First-principles data

Compound  Space group  System  measured  Theory  E_form [eV atom⁻¹]
BaPtP  P2₁/c  -  -  DFT-r2SCAN  -1.25
defect chalcopyrite ZnIn₂Te₄  -  -  -  HSE06+D3  -0.44
NaMgAs  P4/nmm  -  -  r2SCAN+rVV10  -0.78
Cs2SiS3  C2/m  -  -  r2SCAN+rVV10  -1.35
marcasite-type RuSb₂  -  -  formation enthalpy = -50.4 kJ/mol (give or take 0.016, by direct synthesis calorimetry)  DFT-PBE  -0.23
alpha-NaAlO2  R-3m  -  NaAlO2 (Pna21): formation enthalpy = -1130 kJ/mol (298 K, thermochemical tables)  DFT-r2SCAN  -2.81
YSnSbO₆  P312  -  -  DFT-r2SCAN  -2.35
GaHf₁₁N₁₂  R3m  -  -  DFT-PBEsol  -1.72
Ga₁₁As₉Te₂  P3m1  -  -  DFT-r2SCAN  -0.40
Hf₂Pd  I4/mmm  -  -  DFT-r2SCAN  -0.52
Al4B6O15  R3  -  -  DFT-r2SCAN  -2.88
Lu₃InTe₅  P2₁/m  -  -  r2SCAN+rVV10  -1.31
ZrPd  P4/nmm  -  ZrPd (Cm): formation enthalpy = -122.6 kJ/mol (high-temperature mixing calorimetry at 1400 K)  DFT-r2SCAN  -0.61
In₂Ti₅N₄  R3̄m  -  -  DFT-r2SCAN  -1.46
hexagonal BN  -  -  formation enthalpy = -60.7 kcal/mol (hexagonal, 298 K, combustion calorimetry)  r2SCAN+rVV10  -1.41
Na₃VO₄  Pmn2₁  -  Na3VO4 (phase not stated): formation enthalpy = -420.2 kcal/mol, or -2.278 eV/atom (298 K)  DFT-r2SCAN  -2.34
Pb₇PtI₁₆  P1̄  NSP calculation  -  rev-vdW-DF2  -0.54
SrPd₂As₂  P4/mmm  -  -  DFT-r2SCAN  -0.82
CdAl₂S₄  P2₁  -  -  DFT-r2SCAN  -1.11
SrAs₂O₆  P3̄1m  -  -  DFT-r2SCAN  -1.93
La₂O₂Te  P3̄m1  -  -  DFT-r2SCAN  -3.20
TmRh₆P₄  P6̄  -  -  DFT-r2SCAN  -0.98
W₄Re₂B₃  I4/mcm  -  -  DFT-r2SCAN  -0.25
Y₂B₂Cl  P6̄m2  -  -  DFT-r2SCAN  -1.10